First-principles data

DFT (r2SCAN) predicts that monoclinic KI3Br2 (P2_1/m, no. 11) has a theoretical Eg of 1.9 eV. DFT (r2SCAN) predicts that rhombohedral BaTiO3 (barium titanate) (R3m, no. 160) has an ε_inf of 2.54, a frequency of the lowest-lying optic mode at the zone centre of 5 cm-1 and a maximum phonon frequency ω_max at Γ (with NAC) of 873 cm-1. Measurements on BaTiO3 (tetragonal perovskite, P4mm) find an electronic permittivity of 5.3 (single crystal, ellipsometry). linear response in PBEsol gives orthorhombic HfRhSi (Pnma, no. 62) a λ of 0.60. DFT (r2SCAN) predicts that LuAlF6 (P312) has an ε_inf of 2.12, a frequency of the lowest-lying optic mode at the zone centre of 101 cm-1 and a maximum phonon frequency ω_max at Γ (with NAC) of 716 cm-1.